First-principles data

DFT (PBE) run on HfO2 (hafnium oxide) [No. 29] finished: density = 10.29 g/cm³, mean distance to the nearest neighbour = 2.066 Å, lattice constant a = 5.282 Å, lattice constant b = 5.055 Å, lattice constant c = 5.088 Å, shortest distance from Hf to another atom = 2.037 Å; vs expt.: HfO2 (phase not stated): density 10.2 g/cm³
PBE+D3(BJ) run on NbMo2TaS8 [No. 187] finished: density = 5.561 g/cm³, mean distance to the nearest neighbour = 2.433 Å, lattice constant a = 3.226 Å, lattice constant c = 23.93 Å, mean distance from the Ta site to its 6 nearest neighbours = 2.451 Å
DFT (PBEsol) run on VSi2 (vanadium disilicide) [No. 139] finished: density = 4.701 g/cm³, mean distance to the nearest neighbour = 2.550 Å, lattice constant a = 3.120 Å, lattice constant c = 7.773 Å, shortest distance from V to another atom = 2.550 Å; vs expt.: VSi2 (C40, P6222): density 4.71 g/cm³ (calculated from X-ray cell)
DFT (PBEsol) run on Sb2InP3 [No. 187] finished: density = 4.817 g/cm³, mean distance to the nearest neighbour = 2.649 Å, lattice constant a = 4.589 Å, lattice constant c = 8.530 Å, mean distance from the In site to its 5 nearest neighbours = 2.691 Å
DFT (PBEsol) run on Al2GaP3 [Cc] finished: density = 2.946 g/cm³, mean distance to the nearest neighbour = 2.362 Å, lattice constant a = 6.688 Å, lattice constant b = 11.58 Å, lattice constant c = 6.688 Å, β of the conventional cell = 109.5 °
rVV10 run on TeMo3O12 [Pm] finished: density = 4.913 g/cm³, mean distance to the nearest neighbour = 1.812 Å, lattice constant a = 3.887 Å, lattice constant b = 3.762 Å, lattice constant c = 14.04 Å, β of the conventional cell = 90.61 °
DFT-LDA run on Ru [Im-3m] finished: density = 12.41 g/cm³, mean distance to the nearest neighbour = 2.600 Å, lattice constant a = 3.002 Å, shortest distance from Ru to another atom = 2.600 Å; vs expt.: Ru (hcp, P63/mmc): density 12.1 g/cm³ (298 K)
DFT (PBE) run on NbPO5 (niobium oxyphosphate) [No. 9] (remark: doubtful: the cell's symmetry or starting geometry may have kept it from a lower structure) finished: density = 4.030 g/cm³, mean distance to the nearest neighbour = 1.693 Å, lattice constant a = 12.16 Å, lattice constant b = 5.563 Å, lattice constant c = 5.190 Å, β of the conventional cell = 106.8 °
PBE+D3(BJ) run on MgSnO2 [No. 99] finished: density = 4.262 g/cm³, mean distance to the nearest neighbour = 2.054 Å, lattice constant a = 3.854 Å, lattice constant c = 4.590 Å, mean distance from the Mg site to its 4 nearest neighbours = 2.002 Å
DFT (PBE) run on MgZr11Si8 [No. 83] finished: density = 5.584 g/cm³, mean distance to the nearest neighbour = 2.639 Å, lattice constant a = 7.071 Å, lattice constant c = 7.449 Å, mean distance from the Zr site to its first shell of neighbours = 2.850 Å
DFT (PBE) run on A15 Mo3Ge finished: density = 9.796 g/cm³, mean distance to the nearest neighbour = 2.554 Å, lattice constant a = 4.963 Å, mean distance from the Mo site to its 14 nearest neighbours = 2.884 Å; vs expt.: density 9.7 g/cm³ (cubic), a = 4.933 Å (polycrystal)
PBE+D3(BJ) run on ScAl2BN4 [No. 8] finished: density = 3.792 g/cm³, mean distance to the nearest neighbour = 1.764 Å, lattice constant a = 10.74 Å, lattice constant b = 2.904 Å, lattice constant c = 4.663 Å, β of the conventional cell = 93.54 °
DFT (PBEsol) run on Ga2O3 (gallium oxide) [No. 148] finished: density = 6.104 g/cm³, mean distance to the nearest neighbour = 1.918 Å, lattice constant a = 5.040 Å, lattice constant c = 13.91 Å, shortest distance from Ga to another atom = 1.899 Å; vs expt.: Ga2O3 (hexagonal): density 6.44 g/cm³
DFT (PBEsol) run on InAu3 [No. 225] finished: density = 16.28 g/cm³, mean distance to the nearest neighbour = 2.859 Å, lattice constant a = 6.604 Å, mean distance from the Au site to its 8 nearest neighbours = 2.859 Å
r2SCAN meta-GGA run on Hf2MoSi6 [I4/mmm] finished: density = 7.642 g/cm³, mean distance to the nearest neighbour = 2.635 Å, lattice constant a = 3.230 Å, lattice constant c = 25.89 Å, mean distance from the Hf site to its 10 nearest neighbours = 2.831 Å
DFT (PBE) run on Al4PAs3 [No. 9] finished: density = 3.306 g/cm³, mean distance to the nearest neighbour = 2.433 Å, lattice constant a = 13.90 Å, lattice constant b = 8.025 Å, lattice constant c = 6.947 Å, β of the conventional cell = 109.5 °
DFT (PBEsol) run on gamma′-Ni3Al [Pm-3m], +2.4% uniaxial strain along [001] finished: density = 7.693 g/cm³, mean distance to the nearest neighbour = 2.466 Å, shortest distance from Al to its first shell of neighbours = 2.466 Å, longest distance from Al to its first shell of neighbours = 2.507 Å, mean transverse strain = -0.885 %; vs expt.: unstrained Ni3Al (Pm-3m): density 7.5 g/cm³
DFT (PBEsol) run on TaMoW2 [F-43m] finished: density = 16.72 g/cm³, mean distance to the nearest neighbour = 2.750 Å, lattice constant a = 6.350 Å, mean distance from the Mo site to its 8 nearest neighbours = 2.750 Å
DFT (PBEsol) run on Na2SnMoO6 [No. 148] finished: density = 5.052 g/cm³, mean distance to the nearest neighbour = 2.012 Å, lattice constant a = 5.483 Å, lattice constant c = 13.51 Å, mean distance from the Sn site to its 3 nearest neighbours = 2.052 Å
DFT (PBE) run on Zr3GeO8 [Amm2] finished: density = 5.763 g/cm³, mean distance to the nearest neighbour = 1.970 Å, lattice constant a = 3.632 Å, lattice constant b = 6.930 Å, lattice constant c = 10.86 Å, mean distance from the Ge site to its 4 nearest neighbours = 1.913 Å
DFT (PBEsol) run on LaGa2 [No. 191] finished: density = 6.619 g/cm³, mean distance to the nearest neighbour = 2.755 Å, lattice constant a = 4.296 Å, lattice constant c = 4.369 Å, mean distance from the Ga site to its 3 nearest neighbours = 2.480 Å; vs expt.: a = 4.309, c = 4.425 Å (293 K, diffraction)
DFT (PBE) run on cubic perovskite cesium calcium chloride, ε_biax = +1.5% in the (110) plane finished: density = 2.790 g/cm³, mean distance to the nearest neighbour = 2.962 Å, shortest distance from Ca to its first shell of neighbours = 2.738 Å, longest distance from Ca to its first shell of neighbours = 2.773 Å, strain normal to the (110) plane = -1.114 %; vs expt.: unstrained CsCaCl3 (Pm-3m): density 2.9 g/cm³
DFT (PBEsol) run on LaSbIn2O6 [No. 164] finished: density = 6.483 g/cm³, mean distance to the nearest neighbour = 2.167 Å, lattice constant a = 3.742 Å, lattice constant c = 12.38 Å, mean distance from the Sb site to its 6 nearest neighbours = 2.363 Å
DFT (PBE) run on WNi2Al [No. 225] finished: density = 10.55 g/cm³, mean distance to the nearest neighbour = 2.560 Å, lattice constant a = 5.912 Å, mean distance from the W site to its 8 nearest neighbours = 2.560 Å
r2SCAN meta-GGA run on LaPbAlNbO6 [No. 216], ε_biax = -3% in the (001) plane finished: density = 7.948 g/cm³, mean distance to the nearest neighbour = 2.047 Å, shortest distance from Al to its first shell of neighbours = 1.832 Å, longest distance from Al to its first shell of neighbours = 1.978 Å, strain normal to the (001) plane = 3.242 %
DFT-LDA run on Mg3ZnTe4 [No. 115] finished: density = 4.332 g/cm³, mean distance to the nearest neighbour = 2.709 Å, lattice constant a = 4.424 Å, lattice constant c = 12.71 Å, mean distance from the Zn site to its 4 nearest neighbours = 2.636 Å
DFT (PBE) run on MgZn3O4 [No. 215], under uniaxial strain of +1.5% in the [001] direction finished: density = 4.778 g/cm³, mean distance to the nearest neighbour = 1.994 Å, shortest distance from Zn to its first shell of neighbours = 2.008 Å, longest distance from Zn to its first shell of neighbours = 2.008 Å, mean transverse strain = -0.634 %
r2SCAN meta-GGA run on GaScAl2O6 [No. 51], Pmma chemical order, 67% hetero-pairs finished: density = 4.704 g/cm³, mean distance to the nearest neighbour = 1.877 Å, lattice constant a = 7.445 Å, lattice constant b = 5.168 Å, lattice constant c = 4.856 Å
rev-vdW-DF2 run on GeHfCSn [P3m1] finished: density = 7.941 g/cm³, mean distance to the nearest neighbour = 2.351 Å, lattice constant a = 3.457 Å, lattice constant c = 15.43 Å, mean distance from the Hf site to its first shell of neighbours = 2.538 Å
DFT (PBEsol) run on CdSr3F8 [No. 12] finished: density = 4.790 g/cm³, mean distance to the nearest neighbour = 2.412 Å, lattice constant a = 13.29 Å, lattice constant b = 4.020 Å, lattice constant c = 6.947 Å, β of the conventional cell = 99.86 °
DFT (PBEsol) run on cubic Laves phase ZrMn2 finished: density = 8.041 g/cm³, mean distance to the nearest neighbour = 2.590 Å, lattice constant a = 6.926 Å, mean distance from the Mn site to its 6 nearest neighbours = 2.449 Å
DFT (PBE) run on ZrPtNiSi2 [I-4m2] finished: density = 8.840 g/cm³, mean distance to the nearest neighbour = 2.459 Å, lattice constant a = 3.862 Å, lattice constant c = 10.11 Å, mean distance from the Pt site to its 4 nearest neighbours = 2.373 Å